KAgTl2O2 [Cm], on the lattice of KNaTl2O2
functional: DFT (r2SCAN)
static dielectric constant κ: 13.9

Zn4Bi2IBr [I-4]
functional: PET-OMAD-S (machine-learned potential)
lowest optical phonon frequency at Γ (imaginary shown as negative): 18.32 cm-1

BaSrCdAs2 [Cmc21]
functional: PET-OMAD-S (machine-learned potential)
formation enthalpy: -0.98 eV/atom

AgTa₃ [Pm3̄n, no. 223]
functional: hybrid DFT (HSE06)
theoretical electronic band gap: 0.00 eV

Ca₆S₅Se [C2/m, no. 12], uniaxially strained by -3% along [100], zero transverse strain
functional: HISS
theoretical electronic band gap: 3.62 eV

MoPt2Ni [P4/mmm]
functional: DFT (r2SCAN)
formation enthalpy: -0.10 eV/atom

ZrTaB₄ [P6/mmm, no. 191]
functional: DFT (PBEsol)
K0: 284 GPa

Al₃PAs₂ [Imm2, no. 44], -3% biaxial strain parallel to (001)
functional: DFT (PBEsol)
theoretical minimum vertical band gap: 1.386 eV

Al₂YSc₂N₅ [R3m, no. 160], +3% biaxial strain parallel to (0001)
functional: hybrid DFT (HSE06)
lattice parameter a: 3.211 Å
cell parameter along the c axis: 37.67 Å
mass per unit volume: 4.484 g/cm^3
average distance from each atom to its closest neighbor: 2.219 Å
shortest Al–neighbor distance in the first coordination shell: 2.157 Å
maximum first-shell bond length around aluminum: 2.182 Å

GaCoMn₂ [P4mm, no. 99]
functional: DFT (r2SCAN)
lowest optical phonon frequency at Γ (imaginary shown as negative): 181.4 cm-1

BiIn₂AgS₂ [I4̄m2, no. 119]
functional: DFT (r2SCAN)
density of electronic states g(E) within roughly 0.2 eV on either side of the Fermi level: 0.111 states/eV per atom

SnPd₄ [P2/m, no. 10]
functional: revTPSS
density of electronic states g(E) within roughly 0.4 eV on either side of the Fermi level: 0.541 states/eV per atom

Li2Be2PAs [P-6m2]
functional: DFT (PBEsol)
formation enthalpy: -0.48 eV/atom

Mg2CdZn3S6 [P3m1]
functional: DFT (r2SCAN)
hole conductivity effective mass (directional harmonic mean): 0.674 m_e

CuSr₂Si [Amm2, no. 38]
functional: DFT (r2SCAN)
lattice parameter a: 4.393 Å
cell parameter along the b axis: 4.848 Å
cell parameter along the c axis: 10.56 Å
mass per unit volume: 3.938 g/cm^3
average distance from each atom to its closest neighbor: 2.746 Å

BSeCl [Amm2, no. 38], under uniaxial strain of +2% in the [010] direction
functional: DFT-LDA
remark: without LO-TO splitting
highest phonon wavenumber at q = 0 (without LO–TO splitting): 991 cm-1

BaRbSb [P4/nmm, no. 129]
functional: MGGAC
electron effective mass: 1.01 m_e

AuSrBaAs [F4̄3m, no. 216]
functional: DFT-LDA
theoretical minimum vertical band gap: 0.679 eV

Ta2WTiC4 [Amm2]
functional: DFT (r2SCAN)
λe-ph: 0.671
electron mean free path at room temperature: 3.063 nm

AlGaBeSe₄ [I4̄, no. 82]
functional: r2SCAN+D3(BJ)
theoretical electronic band gap: 2.41 eV

Rb2K2Au4Se3S [Imm2]
functional: DFT-LDA
electron effective mass: 0.39 m_e

Ir₂EuGe₂ [I4/mmm, no. 139], keeping the CaIr₂Ge₂ lattice
functional: MS-PBEl
density of electronic states g(E) within roughly 0.2 eV on either side of the Fermi level: 0.736 states/eV per atom
spin polarisation in the vicinity of the Fermi level: 59.41 %
largest on-site spin moment: 6.482 μB

GaIrMn [I4mm, no. 107]
functional: OFR2
remark: not the ground state
density of electronic states g(E) within roughly 0.2 eV on either side of the Fermi level: 0.631 states/eV per atom
average vF: 3.139 10⁵ m/s
spin polarisation in the vicinity of the Fermi level: 48.61 %
largest on-site spin moment: 1.502 μB

Ta2O5 [Cmmm], +3.6% shear strain between [100] and [010]
functional: hybrid DFT (HSE06)
theoretical minimum vertical band gap: 4.307 eV
measured: unstrained Ta2O5 (Amm2): band gap = 4.0 eV (powder, diffuse reflectance)

LiNbO3-type ZnGeO₃, under uniaxial strain of -2% in the [112̄0] direction
functional: hybrid DFT (HSE06)
theoretical electronic band gap: 3.71 eV

Zn₅AlV₄ [P1, no. 1]
functional: DFT (PBEsol)
remark: doubtful: the cell and its end members may not have kept one structure
ΔH_mix relative to V₂Al₃ (C2/m) and V₂Zn₃ (C2/m): -8.780 meV/atom

SrRaSTe [R3m, no. 160], under uniaxial strain of +1% in the [0001] direction
functional: DFT (r2SCAN)
mean lateral strain ε_lat: -0.304 %

BaSnWO6 [P312]
functional: DFT (r2SCAN)
electron effective mass: 0.73 m_e

Mg2GeO4 [Imma]
functional: DFT (r2SCAN)
lattice parameter a: 5.818 Å
cell parameter along the b axis: 11.76 Å
cell parameter along the c axis: 8.383 Å
mass per unit volume: 4.289 g/cm^3
average distance from each atom to its closest neighbor: 1.863 Å
shortest O–neighbor distance in the first coordination shell: 1.755 Å
measured: Mg2GeO4 (olivine, Pnma): density = 4.029 g/cm³ (single crystal, 298 K)

InHgBr [F4̄3m, no. 216]
functional: vdW-DF2
theoretical electronic band gap: 1.77 eV

Rb2PdF3I [Amm2]
functional: DFT (r2SCAN)
remark: without LO-TO splitting
highest phonon wavenumber at q = 0 (without LO–TO splitting): 501 cm-1

BaSeSO₆ [R3, no. 146]
functional: HSE06+D3(BJ)
mean atomic volume: 21.5 Å^3/atom